ScSe5 [Cmcm], 2D form, 1 layer by HSE06+D3(BJ) (remark: doubtful) → D(E) averaged from about 0.2 eV below to about 0.2 eV above EF 0.243 states/eV per atom
Ga3BN2As2 [Cm] by HSE06 → D(E) averaged from about 0.4 eV below to about 0.4 eV above EF 0.032 states/eV per atom
CuCd2InSe4(010) surface [Cm], 4.2 Å film by HSE06 → theoretical band gap 2.27 eV [measured: bulk CuCd2InSe4 (alloy, F-43m): band gap 1.05 eV]
Cd4SeTe3 [Pc], S_Te center (site 2 of 3), 1 in 12 by HSE06 → theoretical largest spacing between adjacent energy levels near the Fermi level 1.345 eV, theoretical E_LUMO − E_HOMO 1.345 eV
RuFeIrSi(110) surface [F-43m], 8.3 Å film by r2SCAN+rVV10 → D(E) averaged from about 0.2 eV below to about 0.2 eV above EF 0.473 states/eV per atom, spin polarization around the Fermi energy 20.16 %, highest spin magnetic moment among all atomic sites 3.436 μ_B
KCdBiCl6(11-20) surface [P312], 3.5 Å film by PBEsol → surface energy σ 0.20 J m-2
AsNbO4 [P21], V_As^{0} center, 24-atom cell by PBEsol → cell spin magnetic moment 1 μ_B, highest spin magnetic moment among all atomic sites 0.118 μ_B
IrAsTe(001) surface [P213], 15.4 Å film by BLYP → theoretical band gap 0.30 eV
ScTiNi4AlGa [Imm2] by r2SCAN → mean separation ⟨d⟩ between gallium and its 6 closest neighbors 2.412 angstrom
VRh5 [Cmmm], (010) surface, 11.2 Å film by HSE06 → electron work function 4.62 eV
BaAuSn3 [I4mm], (100) surface, 5.0 Å film by LDA → theoretical band gap 0.00 eV
La3N2S [P-3m1], V_N^{0} center, 24-atom cell, from the pure elements by PBEsol → E_form 3.40 eV